- SrV2Al2O7 [P1, triclinic]: PBE+U formation energy -2.9 eV per atom
- KScNb2O6 [I-42m, tetragonal]: DFT (PBEsol) density 5.083 g/cm³, mean distance to the nearest neighbour 2.098 Å, lattice constant a 5.479 Å, lattice constant c 7.963 Å, mean distance from the Nb site to its 6 nearest neighbours 2.024 Å
- ordered Hg0.5Zn0.5S [P3m1, trigonal], -1.2% biaxial strain in the (0001) plane: PBE+U volume 23 Å³ per atom
- MnP-type FeP [Pnma, orthorhombic], -1.5% biaxial strain in the (001) plane: DFT (PBE) longest distance from P to its first shell of neighbours 2.568 Å, strain normal to the (001) plane 0.990 %
- ZnNi2O4 [Fd-3m, cubic], spins ferromagnetic: r2SCAN meta-GGA (remark: doubtful: it includes the strain energy of another functional's geometry) formation energy -1.3 eV per atom
- AlBNAs [P-6m2]: rVV10 hole mass (harmonic mean over directions) 0.175 m_e
- cubic perovskite PbZrO3: r2SCAN meta-GGA volume 14 Å³ per atom; vs expt.: PbZrO3 (Pbam): volume 14.25 Å³/atom (300 K, diffraction)
- CaHBr [P63/mmc, hexagonal]: DFT (PBE) calculated band gap 3.3 eV
- SiO2 [P6322], +1.2% biaxial strain in the (10-10) plane: SevenNet-0+D3(BJ) (machine-learned potential) energy relative to the unstrained cell 2.528 meV/atom, mean in-plane stress, positive in tension 2.171 GPa
- Cd8S3Se5 [C2/m]: r2SCAN meta-GGA density 6.538 g/cm³, mean distance to the nearest neighbour 2.777 Å, lattice constant a 13.74 Å, lattice constant b 7.936 Å, lattice constant c 6.869 Å, β of the conventional cell 109.5 °
- Na3BrI2 [P-3m1, trigonal], +1% biaxial strain in the (0001) plane: PET-OMAD-S (machine-learned potential) energy relative to the unstrained cell 0.510 meV/atom, mean in-plane stress, positive in tension 0.264 GPa
- Ti2HgN2 [P4mm, tetragonal]: DFT (PBE) lattice constant a 3.905 Å, density 6.248 g/cm³, mean distance to the nearest neighbour 2.108 Å
- HfGeO4 [P-4m2, tetragonal]: DFT-LDA electron effective mass 0.26 electron masses
- MnVO4 [Cmmm]: DFT (PBE) largest spin moment on one atom 2.817 μB
- ScBN2 [P3m1, trigonal]: r2SCAN meta-GGA (remark: doubtful) electron effective mass 0.92 electron masses
- olivine FePO4 [Pnma, orthorhombic]: DFT (PBEsol) (remark: not the ground state) volume 11 Å³ per atom; vs expt.: volume 11.32 Å³/atom (diffraction)